Simulation summary

With r2SCAN, we obtain for rhombohedral CaAg4ZnIn2 (#166) a volume of 20 Å³/atom.

With r2SCAN, we obtain for monoclinic Ag3F (#11) a volume of 15 Å³/atom.

With r2SCAN, we obtain for tetragonal MnCo4Ge6 (#121) a volume of 14 Å³/atom.

Calculations on CsLiFe2Br8 (C2/m) with r²SCAN+U+rVV10 yield a volume of 33 Å³/atom.

With r²SCAN+rVV10, we obtain for TaCl5 (C2/m) a volume of 26 Å³/atom. Experiment gives it a volume of 26.38 Å³/atom (193 K, diffraction).

With r²SCAN+rVV10, we obtain for Cs6H4S (Cmcm) a volume of 34 Å³/atom.

With r²SCAN+rVV10, we obtain for cubic Fr2LiPuI6 (#225) a volume of 43 Å³/atom.

Calculations on CaNi5In7 (Imm2) with r2SCAN yield a volume of 18 Å³/atom.

With r²SCAN+rVV10, we obtain for TlBa2LaSe4 (P2/m) a volume of 33 Å³/atom.

Calculations on monoclinic PuTa2O7 (#12) with r²SCAN+U yield a volume of 12 Å³/atom.

With r²SCAN+U, we obtain for cubic TlCu3Co4O12 (#204) a volume of 9 Å³/atom.

With r2SCAN, we obtain for monoclinic Ag3VCl2F6 (#12) a volume of 17 Å³/atom.

Calculations on Na6NiF8 (Fm-3m) with r²SCAN+U yield a volume of 13 Å³/atom.

Calculations on ZrTc2 (P63/mmc) with r2SCAN yield a volume of 17 Å³/atom. In experiments on it, the volume is 17.01 Å³/atom (diffraction).

With r2SCAN, we obtain for V5Ir4Pd (P4/mmm) a volume of 14 Å³/atom.

Calculations on rhombohedral Hf3Pd4 (#148) with r2SCAN yield a volume of 18 Å³/atom.

With r2SCAN, we obtain for trigonal BiPdSe (#156) a volume of 23 Å³/atom.

With r²SCAN+rVV10, we obtain for tetragonal Ba8As5Cl (#82) a volume of 35 Å³/atom.

With r2SCAN, we obtain for hexagonal HoPdSn (#189) a volume of 21 Å³/atom. Experiment gives HoPdSn (Pnma) a volume of 21.37 Å³/atom (diffraction).

Calculations on SrPd2F11 (I4/mcm) with r2SCAN yield a volume of 15 Å³/atom.

Calculations on cubic Li3Tl (#225) with r2SCAN yield a volume of 18 Å³/atom. Measurements on Li3Tl (Fm-3m) find a volume of 18.55 Å³/atom (diffraction).

Calculations on Ag6TaVS8 (P-4m2) with r²SCAN+rVV10 yield a volume of 27 Å³/atom.

Calculations on rhombohedral Mg4PtAg2 (#166) with r2SCAN yield a volume of 19 Å³/atom.

With r2SCAN, we obtain for orthorhombic RbIrO3 (#63) a volume of 14 Å³/atom.